Simulation summary

Task: estimate the r2SCAN+rVV10 result for IrLa₄O₇ [#12].
Answer: density of electronic states g(E) within roughly 0.4 eV on either side of the Fermi level 0.214 states/eV per atom

Task: estimate the DFT (r2SCAN) result for ordered Na₀.₅Li₀.₅CaI₃ [#146].
Answer: volume 37.6 A^3/atom

Task: estimate the OFR2 result for AuY₄AsSe₂ [#10] (under uniaxial strain of +1.6% in the [010] direction).
Answer: calculated bandgap 0.00 eV

Task: estimate the PET-OMat-S (machine-learned potential) result for Cu₂AgO₄ [#74] (biaxial ε∥ = -1%, (010) plane).
Answer: volume 13.0 A^3/atom

Task: estimate the DFT (r2SCAN) result for Ba2MgSeO6 [Fm-3m] (-2.4% biaxial strain in the (001) plane).
Answer: density 6.379 g/cm3, average nearest-neighbor distance ⟨dNN⟩ 2.034 Å, distance from magnesium to the closest atom in its first coordination shell 2.068 Å, maximum first-shell Mg–neighbour separation r_max 2.248 Å and strain perpendicular to the (001) plane 2.590 %

Task: estimate the TM result for Pd₂ZrMg [#225].
Answer: formation energy per atom -0.62 eV atom⁻¹

Q: What does DFT (r2SCAN) give for LiGeP [#160]?
A: The harmonic mean of the directional hole effective masses is 0.458 mₑ.

Experiment gives C3H12GaN (R3m) at ambient pressure a volume of 9.78 Å³/atom (150 K, diffraction).
Q: What does r2SCAN+D3(BJ) give for C₃H₁₂GaN [#160] (under 6 GPa)?
A: The volume is 7.1 A^3/atom.

When CdCu2SiTe4 (stannite, I-42m) is measured, the density is 5.86 g/cm³ (300 K, X-ray).
Task: estimate the DFT (r2SCAN) result for CdCu₂SiTe₄ [#40].
Answer: unit-cell parameter a 8.577 Å, b lattice parameter 8.629 Å, unit cell dimension c 12.16 Å, density 5.743 g/cm3 and average nearest-neighbor distance ⟨dNN⟩ 2.597 Å

Q: What does PET-MAD-S 1.6 (machine-learned potential) give for NbMo₃C₂N₂ [#166]?
A: The wavenumber of the lowest-lying optical phonon at the Brillouin zone centre (negative if imaginary) is -64.79 1/cm.

Q: What does DD-RSH-CAM give for CB4Cl6O [R3m] (+1.5% shear strain between [0001] and [11-20])?
A: The calculated minimum direct band gap is 7.790 eV.

Q: What does hybrid DFT (HSE06) give for Y₂MgSiO₆ [#148]?
A: The calculated minimum direct band gap is 6.966 eV.

Q: What does mTASK give for C₁₀H₁₀FeN₄O₁₀ [#2] (under 1.5 GPa)?
A: The electron effective mass m* is 3.62 mₑ.

Task: estimate the SevenNet-l3i5 (machine-learned potential) result for RhNaCl₆ [#148].
Answer: bulk elastic modulus 10 GPa

Task: estimate the DFT (PBEsol) result for GaNiGe₂O₆ [#146].
Answer: calculated bandgap 0.00 eV

Q: What does DFT (r2SCAN) give for SnPbSTe [#10]?
A: The unit-cell parameter a is 7.537 Å, the b lattice parameter is 4.371 Å, the unit cell dimension c is 7.576 Å, the density is 6.857 g/cm3, the average nearest-neighbor distance ⟨dNN⟩ is 3.028 Å and the lattice parameter β (conventional cell) is 109.6 deg.